Computed values

In experiments on Cd2O7Re2 (Fd-3m), the volume is 12.13 Å³/atom (diffraction). Calculations on cubic Cd$_2$O$_7$Re$_2$ (space group Fd$\bar{3}$m, no. 227) with PBE+D3 yield a mean atomic volume of 12.4 Å³ per atom. With r2SCAN+rVV10, we obtain for Cs9GaO4 (space group I4/mcm) a mean atomic volume of 53.2 Å³ per atom. Calculations on monoclinic CNSc$_4$ (space group C2/m, no. 12) with r2SCAN meta-GGA yield a mean atomic volume of 16.7 Å³ per atom. Calculations on monoclinic AuI$_4$Ni (space group C2/m, no. 12) with r2SCAN+U+rVV10 yield a mean atomic volume of 32.1 Å³ per atom. Calculations on monoclinic Cs$_2$F$_7$Po (space group C2/c, no. 15) with r2SCAN meta-GGA yield a mean atomic volume of 18.8 Å³ per atom. With r2SCAN meta-GGA, we obtain for rhombohedral FNPu (space group R$\bar{3}$m, no. 166) a mean atomic volume of 14.1 Å³ per atom.